Simulation summary

| compound | space group | case | theory | remark | computed band gap Eg [eV] | experimental value |
|---|---|---|---|---|---|---|
| NbIn | P21/m | - | LDA | - | 0.00 | - |
| AgCuMg | P4/nmm | - | HSE06 | - | 0.00 | - |
| BHf3N2 | Immm | - | HISS+SOC | - | 0.00 | - |
| B2BaMgO5 | C2 | - | HSE12s | - | 6.45 | - |
| Au2Ga2S3Se | C2 | - | HISS | - | 2.09 | - |
| Mg4SnZn | P4/mmm | - | LDA | - | 0.00 | - |
| RbAlF4 | P4/mmm | - | HSE06 | - | 9.29 | - |
| Ag2BaS2Se2Sn | C2 | - | r²SCAN | - | 0.65 | - |
| CdHg3Se3Te | R3m | - | HSE12+SOC | - | 0.26 | - |
| CsP2RbSr2 | P4mm | lattice fixed to that of CsRbSr2As2 | HSE06 | - | 1.46 | - |
| Ag2Br2Cl2Hg | C2 | - | HSE06 | - | 2.65 | - |
| Mo3N4W | Pmm2 | - | HSE06 | - | 0.00 | - |
| O2Si | P21 | at a pressure of 4 GPa | WC | - | 5.84 | O2Si (phase not stated) at ambient pressure: band gap 9.0 eV (300 K) |
| GeO4Ti | P21212 | - | HSE06 | - | 3.80 | - |
| Br5Cs2Mo | P4/mmm | - | r²SCAN | not the ground state | 0.57 | - |
| AsBrTe | P63mc | - | HSE06+D3(BJ) | - | 1.38 | - |
| rocksalt BaTe | Fm-3m | (001) biaxial strain, ε = -1.5% | HSE06 | - | 2.29 | - |
| HfCu | P4/nmm | on the lattice of HfPd | WC | - | 0.00 | - |
| Cd4SeTe3 | P-4m2 | - | HISS | - | 1.74 | - |
| AuMgO2 | C2/m | - | PBEsol | - | 0.46 | - |
| cubic spinel Ge2N4Si | - | - | DD-RSH-CAM | - | 3.67 | - |
| La2O4Sr | C2/m | - | HSE06+D3(BJ) | - | 3.63 | - |
| cubic AlAs | - | (111) biaxial strain, ε = -0.5% | HSE06 | - | 2.09 | unstrained AlAs (zinc blende, F-43m): band gap 2.2 eV (300 K) |
| Cl2Cs4I3Tl | P1 | - | HISS+SOC | - | 4.48 | - |
| CuSb2Sn | Cmmm | - | mBEEF | - | 0.00 | - |
| W4SeTe7 | Cm | - | optB88-vdW | - | 0.81 | - |
| α-CdP2 | - | - | PBEsol+D3(BJ) | - | 1.34 | CdP2 (P43212): band gap 2.02 eV (single crystal, 293 K) |
| F4GaTl | P4/mmm | lattice fixed to that of CsGaF4 | DD-RSH-CAM | - | 7.66 | - |
| GaZnZr2 | P4/mmm | lattice fixed to that of Zr2ZnAl | optB86b-vdW | - | 0.00 | - |
| Hf2N3Na | P-3m1 | (0001) biaxial strain, ε = -0.5% | HSE06 | - | 2.94 | - |
| rhombohedral KNbO3 | - | applied [11-20]–[1-100] shear of +4.5% | HSE06 | - | 3.63 | - |
| Ge3Si2Zr | P3m1 | - | HISS+SOC | - | 0.26 | - |